First-principles data

formula  symmetry  functional  mean atomic volume [Å3/atom]  measured
GaSe  P-6m2  PBE+D3(BJ)  24.4  volume = 24.14 Å³/atom (diffraction)